La4CoPdN4 (space group Cmmm) was studied in HSE03, where its maximum local spin moment equals 1.827 μ_B.
MgAl₂Se₂S₂ (space group P-4) was studied in r²SCAN, where its average electron effective mass equals 0.50 mₑ.
Within TPSS, the Nb-Au compound NbAu₄ (space group I4/m) is found to have an electronic DOS in a window of about ±0.2 eV centered on the Fermi energy of 0.926 states/eV per atom.
Within r²SCAN, Al (space group Fm-3m) is found to have a density ρ of 2.823 g/cm³, an average nearest-neighbour interatomic distance of 2.821 angstrom, a cell length a of 3.989 angstrom and an Al-site bond length averaged over the 12 nearest neighbours of 2.821 angstrom. Measurements on it find a density of 2.71 g/cm³ (fcc, 293 K) and a = 4.04 Å.
In₃Al₄P₄As₃ (space group R3m) was studied in LDA, where its calculated bandgap equals 0.7 eV.
Within BEEF-vdW, the Pt-Au-Pd-Al compound PtAu₃Pd₃Al (space group C2/c) (remark: doubtful: it includes the strain energy of another functional's geometry) is found to have a formation energy per atom of -0.2 eV per atom.
Within PBEsol, NaBaAgHfS₄ (space group I-4) is found to have a formation energy per atom of -1.3 eV per atom.
Within PBEsol, Ca4As2HBr (space group R-3m) is found to have an elastic-constant Debye temperature TD of 263.9 K.
Within r²SCAN, YPt₂B₂C (space group I4/mmm) (uniaxial strain ε = -2% along [001]) is found to have a cell length a of 3.799 angstrom, a lattice parameter c of 10.59 angstrom, a density ρ of 11.14 g/cm³, an average nearest-neighbour interatomic distance of 1.924 angstrom, a minimum distance from C to its nearest neighbors of 1.460 angstrom and a distance from C to its farthest first-shell neighbor of 1.460 angstrom. In the lab, unstrained YPt2B2C (I4/mmm) shows a = 3.79, c = 10.71 Å.
Ba3Tb2O5Cl2 (space group I4/mmm) was studied in PBEsol, where its mean atomic volume equals 20 Å3/atom.
Within r²SCAN, Ni7CoIn4 (space group P-6m2) is found to have a net magnetic moment μ of 0.2 μ_B/atom.
Within r²SCAN, Ni4Ag5 (space group I4/mmm) is found to have a C13 of 111.3 GPa, a C33 of 170.4 GPa, a C44 of 65.08 GPa, a maximum local spin moment of 0.644 μ_B, a Poisson's ratio (Voigt–Reuss–Hill average) of 0.346 and a longitudinal sound velocity vl (polycrystalline) of 4.323 km/s.
Within r²SCAN, SrTiAs₂O₈ (space group C2/c) (at the lattice parameters of SrTiP₂O₈) (remark: doubtful) is found to have a directionally averaged hole effective mass (harmonic mean) of 1.401 mₑ.
Within EV93, the Sc-Co-Ag compound Sc₄CoAg₃ (space group P4/mmm) (uniaxial strain ε = +3.6% along [001]) is found to have a net magnetic moment μ of 0.1 μ_B/atom.
C8H6S2 (space group P21/c) was studied in HSE06+D3, where its calculated smallest direct gap equals 3.588 eV and its directionally averaged hole effective mass (harmonic mean) equals 5.056 mₑ.
the titanium cobalt iridium silicide TiCo₂IrSi₅ (space group P3m1) (under biaxial strain of +0.5% in the (0001) plane) was studied in r²SCAN, where its mean atomic volume equals 14 Å3/atom.